HSE06 run on AlInP2 [P-4m2] finished: calculated energy band gap = 2.33 eV [experimental value: Al0.5In0.5P (alloy, F-43m): smallest direct gap = 2.69 eV (film, 5 K)]
PBE run on Zn4S2SeTe [Cm], (010) surface, 6.1 Å film finished: calculated energy band gap = 2.06 eV
PBEsol run on AlAs2Ga2Sb [Pmn2_1], (100) facet, 4.1 Å film finished: calculated energy band gap = 1.46 eV
PBE+D3 run on Mg3O5Zn2, (100)-cut slab, about 13 Å thick ({211} on the underlying cubic axes) finished: calculated energy band gap = 0.00 eV
r2SCAN run on NiSi2Ti [Pmn2_1], (100) facet, 5.7 Å film finished: calculated energy band gap = 0.00 eV
PBEsol run on Ga2Al2As3Sb [R3m], (11-20) surface, 6.1 Å film (remark: doubtful: the gap is so narrow that the bands may be crossed or inverted) finished: calculated energy band gap = 0.08 eV
PBEsol run on Ni5Pd [C2/m], (100) facet, 3.8 Å film finished: calculated energy band gap = 0.00 eV
PBEsol run on AsNb2P [Pc], (010) facet, 9.6 Å film finished: calculated energy band gap = 0.00 eV